Computed values

1. Cd6S3Se2Te (P31m): PET-OMAD-S (machine-learned potential) Hill shear modulus 14.65 GPa, modulus of elasticity (Hill average) 40.24 GPa, elastic tensor component C11 73.17 GPa, elastic tensor component C12 45.00 GPa, elastic tensor component C13 38.96 GPa, elastic tensor component C33 84.17 GPa
2. zircon-type LuPO4 (I41/amd): PET-OMAD-S (machine-learned potential) (remark: without LO-TO splitting) highest optical phonon frequency at Γ 1015 1/cm [experiment: highest zone-centre phonon 1069 cm⁻¹ (single crystal, polarized micro-Raman at room temperature)]
3. Al2GaSb3 (I-4m2): GGA-PBEsol average volume per atom 29 Å³/atom
4. Al2NbNi9 (P4/mmm): GGA-PBE formation enthalpy -0.4 eV atom⁻¹
5. Re2WMoTe8 (Pm): optB88-vdW density of states within about 0.4 eV of the Fermi energy 0.487 states/eV per atom
6. LiO6SbW (Imma): GGA-PBEsol effective mass of electrons 1.03 m₀
7. GaInO3 (R3c), in the ScInO3 lattice: GGA-PBEsol mean NN distance 2.016 Å, avg. NN distance at the Ga site (6 neighbors) 2.112 Å
8. AsGaInN (P3m1): SCAN density of states within about 0.2 eV of the Fermi energy 0.299 states/eV per atom, Fermi velocity averaged over the Fermi surface 4.548 10⁵ m/s
9. AuZn3 (Pm-3m): PET-OMAD-S (machine-learned potential) min. optical phonon freq. at Γ (imag. as negative) 85.55 1/cm
10. zinc blende CdTe (F-43m), +1% strain applied along the [111] axis: GW (G₀W₀@PBE) calculated bandgap 1.4 eV [experiment: unstrained CdTe (F-43m): band gap 1.45 eV (bulk)]
11. In2LiSn (Fm-3m): GGA-PBEsol formation enthalpy -0.1 eV atom⁻¹
12. Al3As4Ga2N (I-4m2): LDA hole effective mass mh* harmonically averaged over directions 0.125 m₀
13. ordered Sn0.25Si0.75C (P-43m), -2.4% strain applied along the [111] axis: LDA min. optical phonon freq. at Γ (imag. as negative) 222.0 1/cm, one-third of the trace of the high-frequency dielectric tensor 7.831, zero-frequency electronic refractive index (directional average) 2.798
14. Y2TaNbO8 (C2), +3% uniaxial strain along [010], other dimensions held: MACE-MPA-0 (machine-learned potential) strain energy 6.650 meV/atom, σ_uniaxial (tensile > 0) 5.298 GPa
15. Hg7Pd (Pmm2), in the PdAg7 lattice: GGA-PBE density of states within about 0.2 eV of the Fermi energy 0.259 states/eV per atom
16. Hf3MoN6Ti2 (Pm), -2.4% isotropic strain within the (010) plane: revTPSS density of states within about 0.4 eV of the Fermi energy 0.389 states/eV per atom
17. InAlSb2 (P-4m2), +1% uniaxial strain along [100]: GGA-PBEsol c-axis lattice parameter 6.300 Å, theoretical density 5.003 g/cm^3, mean NN distance 2.719 Å, distance from aluminum to the closest atom in its first coordination shell 2.687 Å, longest Al bond length in the first coordination shell 2.696 Å, strain averaged over the two transverse directions -0.278 %
18. FeMnNi2 (P4/mmm): GGA-PBE magnetic moment 1.9 Bohr magnetons per atom
19. ordered WS1.5Se0.5 (Pmm2), +1% strain applied along the [001] axis: PBE+D3(BJ) strain energy 1.245 meV/atom, σ_uniaxial (tensile > 0) 2.192 GPa
20. CrTeO6 (Pmn21): rev-vdW-DF2 average volume per atom 11 Å³/atom
21. InN2Y (P4/nmm): GGA-PBE Debye temperature (elastic) 518.1 K
22. MoSe2, ultrathin sheet, in the MoS2 lattice: HSE06@PBE electron affinity (EA) 3.4 eV
23. AuIn2Sb3 (Imm2): PBE+D3 density of states within about 0.2 eV of the Fermi energy 0.447 states/eV per atom
24. Bi (I41/amd): r²SCAN average volume per atom 33 Å³/atom [experiment: Bi (R-3m): volume 35.38 Å³/atom (diffraction)]